S5SeZn6 (P3m1) | Stillinger-Weber (force field) | volume: 20 A^3/atom
RuNi3Si4 (Pm), +0.5% biaxial strain in the (001) plane | GFN1-xTB (tight binding) | E(ε) − E(0): 0.426 meV atom⁻¹ | half-trace of the in-plane stress tensor (compression negative): 0.759 GPa
manganese monotelluride (P63/mmc), under biaxial strain of +3.6% in the (0001) plane, other dimensions fixed | TPSS | magnetic moment per atom: 0.0 μB per atom
O6RuSr2Zr (I4/m), -1.6% biaxial strain parallel to (100) | DFT (PBEsol) | near-Fermi-level density of states (DOS, window half-width ≈ 0.2 eV): 0.267 states/eV per atom | near-EF spin polarization: -93.68 % | largest local magnetic moment (spin contribution): 1.400 μB
wurtzite gallium mononitride, -1.5% biaxial strain parallel to (0001) | r2SCAN+D3(BJ)-ATM | volume: 11 A^3/atom; vs experiment: unstrained GaN (P63mc): volume = 11.52 Å³/atom (diffraction)
BInNP (R3m) | DFT (r2SCAN) (remark: doubtful: it includes the strain energy of another functional's geometry) | formation enthalpy: -0.3 eV/atom
ordered Ta0.75Nb0.25C (Pm-3m) | r2SCAN+D3(BJ)+SOC | formation enthalpy: -0.7 eV/atom
ordered MgS0.8Se0.2 (I-4m2) | DFT (PBEsol) | volume: 23 A^3/atom
CsInO2 (P63/mmc), at 16 gigapascals | DFT (PBEsol) (remark: without LO-TO splitting) | highest-frequency Γ mode without LO–TO splitting: 533 cm-1
Ga3AlO6 (Cm), +1% biaxial strain in the (100) plane | PBE0@PBE | computed minimum direct band gap: 4.866 eV; vs experiment: Al0.5Ga1.5O3 (alloy, monoclinic beta, C2/m): band gap = 5.15 eV (film, XPS energy loss onset)
ordered PtS0.5Se1.5 (C2/m) | optB88-vdW (remark: doubtful: it relaxed to a cell whose proportions differ from the given one's by over 8%) | formation enthalpy: -0.4 eV/atom
Mo2SSe3 (P3m1) | LDA (VWN) | computed bandgap: 0.6 eV